* monoclinic InGa$_{5}$Sb$_{3}$BiAs$_{2}$ [Pm]: PBEsol+D3(BJ) (remark: doubtful: it includes the strain energy of another functional's geometry) formation energy from the elements -0.06 eV per atom
* triclinic NbSe$_{2}$IBr [P$\bar{1}$], S-for-I substitution, 1/6 substitution: MACE-MPA-0 (machine-learned potential) (remark: doubtful: it includes the strain energy of another functional's geometry) substitution energy E$_{sub}$ 0.56 eV
* triclinic ordered W$_{0.25}$Mo$_{0.75}$Se$_{0.75}$Te$_{1.25}$ [P1], neutral Te monovacancy (site 5 of 5), supercell size: 24 atoms, reference: pure elements: MS1 (remark: doubtful: it includes the strain energy of another functional's geometry) defect formation enthalpy ΔH$_{f}$ 2.67 eV
* Tl2ZrBr6 [C2/m], (110) surface, 11.9 Å film: DFT (LDA) (remark: doubtful: the cells may differ in a second way, such as a distortion that only some of them made, so their differences needn't come from the stated change) IP 6.67 eV
* Nb2W5 [R-3m], (0001) surface, 6.4 Å film: DFT-HSE06 calculated band-gap energy 0.00 eV
* orthorhombic GaIn$_{2}$P$_{3}$ [Pmn2$_{1}$], neutral antisite Ga on the P sublattice (next to 4 In), 24-atom host supercell: DFT-r2SCAN (remark: doubtful) total magnetization of the cell 0.111 μB, largest local magnetic moment (spin contribution) 0.016 μB
* monoclinic W$_{3}$NbS$_{7}$Se [Cm], neutral S monovacancy (site 6 of 7), supercell size: 24 atoms, reference: pure elements: DFT (LDA) (remark: doubtful: it includes the strain energy of another functional's geometry) defect formation enthalpy ΔH$_{f}$ 3.56 eV
* tetragonal Ni$_{2}$Fe$_{3}$Mn [P4mm], (110) slab, 8.0 Å thick: DFT-HSE06 (remark: doubtful: it includes the strain energy of another functional's geometry) specific surface energy 1.76 J m⁻²
* K2Na2ThO4 [C2/m], (001) surface, 7.1 Å film: rMS-RPBEl (remark: doubtful: it includes the strain energy of another functional's geometry) specific surface energy 0.23 J m⁻²
* alpha-bismuth oxide: DFT-PBEsol lattice parameter a 5.856 Å, cell length b 8.080 Å, c-axis lattice parameter 7.411 Å, ρ$_{calc}$ 9.540 g/cm^3, average nearest-neighbour interatomic distance 2.174 Å, interaxial angle β in the conventional cell 112.3 °; vs experiment: a = 5.849, b = 8.166, c = 7.51 Å (monoclinic alpha, P21/c setting, on the paper's own axes), density = 9.371 g/cm³ (α (bismite), 298 K, X-ray density)
* monoclinic ordered Sc$_{0.25}$In$_{0.5}$Al$_{0.25}$N [Pm]: DFT-PBEsol (remark: doubtful) total (electronic + ionic) dielectric constant 12.0
* monoclinic ZnCd$_{2}$Te$_{3}$ [C2], (100) slab, 13.5 Å thick: DFT-HSE06 average nearest-neighbour interatomic distance 2.698 Å, extent of the slab's atomic coordinates along the surface normal 11.86 Å, shortest nearest-neighbor distance 2.609 Å